{"formula": "P2-NaCoO2", "sg": "P6_3/mmc, no. 194", "case": "Pt_Co, 1 in 8", "xc": "PBE", "remark": "doubtful: the moment doesn't fit the electron count, so bands are partly filled on this k-mesh", "net spin moment of the cell [μB]": 0.693, "largest spin moment on one atom [μB]": 0.204}
{"formula": "trigonal Te", "sg": "P3221", "case": "(0001) surface, 4.0 Å film", "xc": "PBE", "work function [eV]": 4.14, "measured": "Te (P3121): work function 4.95 eV"}
{"formula": "AlGaPAs", "sg": "Cm, no. 8", "xc": "SevenNet-0 (machine-learned potential)", "formation energy [eV/atom]": -0.48}
{"formula": "Ge3N4", "sg": "I-43d", "case": "neutral Ge vacancy, 28-atom cell", "xc": "rev-vdW-DF2", "net spin moment of the cell [μB]": 4.001, "largest spin moment on one atom [μB]": 0.474}
{"formula": "RhTe2", "sg": "Pa-3", "case": "(001) surface, 12.9 Å film", "xc": "MACE-MPA-0 (machine-learned potential)", "surface energy [J/m2]": 0.47}
{"formula": "In2ScAlO6", "sg": "R3, no. 146", "xc": "BLYP", "formation energy [eV/atom]": -2.43}
{"formula": "HgZnS2", "sg": "P6_3mc, no. 186", "case": "Cl_S (next to 1 Hg and 3 Zn), 1 in 16", "xc": "r²SCAN", "substitution energy [eV]": 0.69}
{"formula": "WMoSe4", "sg": "C2/m, no. 12", "case": "2D form, 1 layer", "xc": "PBE+D3(BJ)", "cleavage energy [J/m2]": 0.57}